* CsCl-type MgY, (1 1 0) facet, slab thickness = 16.1 Å: PBE theoretical bandgap 0.0 eV
* CdPSe3 in R-3, no. 148: PBE0@PBE theoretical bandgap 2.7 eV; vs expt.: band gap = 2.28 eV (rhombohedral)
* WZ InP, (10-10) facet, slab thickness = 10.9 Å: PBE theoretical bandgap 1.0 eV; vs expt.: InP (P63mc): band gap = 1.42 eV (nanostructure, 300 K, photoluminescence)
* ordered W0.5Mo0.5S2 in Pm, no. 6, sheet, 2L: GLLB-SC theoretical bandgap 1.8 eV; vs expt.: W0.5Mo0.5S2 (alloy, P63/mmc): band gap = 2.2 eV (1 layer, 300 K, scanning tunnelling spectroscopy)